Compound & Space group & Case & Functional & Remark & Result & experiment \\
\hline
Y-Hf-Pt compound YHfPt2 & P4/mmm & - & DFT (r2SCAN) & doubtful & N(E) within ~0.2 eV of E_F 0.657 states/eV per atom & - \\
purple plague (gold dialuminide) & Fm-3m & (111) in-plane biaxial strain of +2% & EAM (force field) & - & cell volume per atom 19.3 A^3/atom & unstrained AuAl2 (Fm-3m): volume = 18.00 Å³/atom (diffraction) \\
CdGeN2 & R-3m & - & RPA@r²SCAN & - & enthalpy of formation 0.75 eV atom⁻¹ & - \\
Nb-Ru compound Nb5Ru & Cmmm & - & DFT (PBEsol) & - & enthalpy of formation -0.16 eV atom⁻¹ & - \\
BaVAsO6 & P312 & - & MGGAC & - & hole effective mass m_h* harmonically averaged over directions 2.046 m₀ & - \\
W2Pt4Ni3 & C2/m & +1.2% uniaxial strain along [100] & DFT (r2SCAN) & - & cell volume per atom 13.7 A^3/atom & - \\
silicon tetrahydride & I-43m & -2.4% biaxial strain in (111), no Poisson relaxation & DFT (LDA) & doubtful & CBM effective mass 0.68 m₀ & - \\
Ir-Rh-Al-Ga compound Ir2Rh4Al3Ga3 & Pmmm & +2.4% uniaxial deformation along [100] & DFT (r2SCAN) & - & longest Al bond length in the first coordination shell 2.606 Å; mean strain normal to the load axis -0.935 % & - \\
Fe-Ni-Cu compound FeNi8Cu2 & C2/m & - & r²SCAN-L & - & magnetization M 0.67 μB per atom & - \\
HfTiC & P4/nmm & - & DFT (r2SCAN) & - & cell volume per atom 12.9 A^3/atom & - \\
ordered Mg0.5Cd0.5S & Cm & - & DFT (PBEsol) & - & ΔE relative to the Pmc21 configuration 1.344 meV per atom & - \\
Sc-Cu-Ga compound ScCuGa2 & Cmcm & - & DFT (LDA) & - & cell volume per atom 15.1 A^3/atom & - \\
Pd-Ag compound Pd7Ag4 & C2/m & - & DFT (PBEsol) & - & calculated E_g 0.00 eV & - \\
Cd-Cr-Rh-Ga compound CdCrRh4Ga2 & P4/mmm & - & DFT (PBEsol) & - & magnetization M 0.00 μB per atom & - \\
VSn2TaO8 (vanadium tin tantalum oxide) & Immm & - & hybrid DFT (HSE06) & - & ρ 7.156 g/cm3; mean NN distance 1.996 Å; unit-cell parameter a 6.599 Å; b-axis length 6.688 Å; lattice parameter c 12.56 Å; mean V-site bond distance (CN = 6) 2.033 Å & - \\
YLuN2 (yttrium lutetium nitride) & P-3m1 & pressure: 4 GPa & DFT (r2SCAN) & - & cell volume per atom 13.7 A^3/atom & - \\